r2SCAN run on UCo2Si2 [I4/mmm] finished: maximum local magnetic moment = 2.07 Bohr magnetons, magnetization = 0.06 T, absolute spin polarisation at the Fermi level = 14 %
HSE06 run on sarcopside ferrous orthophosphate (remark: the magnetic order is undecided) finished: maximum local magnetic moment = 3.49 Bohr magnetons, magnetization = 0.31 T, energy of the lowest non-ferromagnetic order relative to the ferromagnetic state = -9 meV per magnetic atom
r2SCAN+U run on triclinic cupric tungstate [P-1] finished: maximum local magnetic moment = 0.73 Bohr magnetons, magnetization = 0.00 T, energy of the lowest non-ferromagnetic order relative to the ferromagnetic state = -9 meV per magnetic atom [measured: ordered moment 0.67 μB (for Cu)]
r2SCAN run on Zn16RhSi15O48 [P1] (remark: the magnetic order is undecided) finished: maximum local magnetic moment = 0.50 Bohr magnetons, magnetization = 0.01 T, energy of the lowest non-ferromagnetic order relative to the ferromagnetic state = 0.0 meV per magnetic atom
r2SCAN run on Pt15WSe16 [Fmm2] finished: maximum local magnetic moment = 1.99 Bohr magnetons, magnetization = 0.00 T, energy of the lowest non-ferromagnetic order relative to the ferromagnetic state = -12 meV per magnetic atom
r2SCAN run on TiFeSb [F-43m] finished: maximum local magnetic moment = 2.05 Bohr magnetons, magnetization = 0.21 T, absolute spin polarisation at the Fermi level = 86 %
r2SCAN run on MnInO3 [P63cm] finished: maximum local magnetic moment = 3.17 Bohr magnetons, magnetization = 0.27 T, energy of the lowest non-ferromagnetic order relative to the ferromagnetic state = -72 meV per magnetic atom [measured: ordered moment 3.25 μB (hexagonal manganite, for Mn, 1.5 K, neutron powder diffraction)]
r2SCAN run on CeFe2Al10 [Cmcm] finished: maximum local magnetic moment = 1.23 Bohr magnetons, magnetization = 0.00 T, absolute spin polarisation at the Fermi level = 0.00 %
r2SCAN run on ilmenite-type NiMnO₃ finished: maximum local magnetic moment = 2.43 Bohr magnetons, magnetization = 0.25 T, energy of the lowest non-ferromagnetic order relative to the ferromagnetic state = -115 meV per magnetic atom [measured: ordered moment 2.2 μB (for Mn, neutron diffraction), saturation magnetisation 0.126 T (ilmenite, 298 K)]
r2SCAN run on Ba₂Mn₂As₂O [C2/m] finished: maximum local magnetic moment = 3.62 Bohr magnetons, magnetization = 0.00 T, energy of the lowest non-ferromagnetic order relative to the ferromagnetic state = -292 meV per magnetic atom
r2SCAN run on FeCo₄Ga₃ [P4/mmm] finished: maximum local magnetic moment = 3.09 Bohr magnetons, magnetization = 0.00 T, absolute spin polarisation at the Fermi level = 0.00 %, energy of the lowest non-ferromagnetic order relative to the ferromagnetic state = -15 meV per magnetic atom
r2SCAN run on V6O13 [Fmmm] (remark: the magnetic order is undecided) finished: maximum local magnetic moment = 0.77 Bohr magnetons, magnetization = 0.00 T, absolute spin polarisation at the Fermi level = 0.00 %, energy of the lowest non-ferromagnetic order relative to the ferromagnetic state = -1 meV per magnetic atom
r2SCAN run on V₅Ge₂B [I4/mcm] finished: maximum local magnetic moment = 0.38 Bohr magnetons, magnetization = 0.00 T, absolute spin polarisation at the Fermi level = 0.00 %, energy of the lowest non-ferromagnetic order relative to the ferromagnetic state = -6 meV per magnetic atom
r2SCAN+rVV10 run on Rb₂TaNiS₄ [C2/c] (remark: the magnetic order is undecided) finished: maximum local magnetic moment = 0.84 Bohr magnetons, magnetization = 0.05 T, energy of the lowest non-ferromagnetic order relative to the ferromagnetic state = 0.0 meV per magnetic atom
r2SCAN run on Mn₃Co₄Ge [R-3m] finished: maximum local magnetic moment = 3.12 Bohr magnetons, magnetization = 1.65 T, absolute spin polarisation at the Fermi level = 96 %, energy of the lowest non-ferromagnetic order relative to the ferromagnetic state = 13 meV per magnetic atom
r2SCANh run on RhSn₇O₁₆ [R-3] finished: maximum local magnetic moment = 0.55 Bohr magnetons, magnetization = 0.00 T, energy of the lowest non-ferromagnetic order relative to the ferromagnetic state = -2 meV per magnetic atom